Calculated properties

| crystal | symmetry | case | functional | result | experiment |
|---|---|---|---|---|---|
| intermetallic Mo2WPt6Cu3 | Cmmm | -1% biaxial strain in the (001) plane | DFT (PBEsol) | mean density of states in a window of roughly ±0.4 eV centred on E_F 0.537 states/eV per atom; total energy per atom referenced to zero strain 3.263 meV per atom; mean in-plane normal stress in the tension-positive convention -3.830 GPa | - |
| FeGe2 (iron germanide) | P4/mmm | spins alternating (100) planes | HSE06 hybrid DFT | mean density of states in a window of roughly ±0.4 eV centred on E_F 0.271 states/eV per atom; largest single-site spin moment (m_max) 1.861 μB | FeGe2 (I4/mcm): ordered moment 1.2 μB (for Fe) |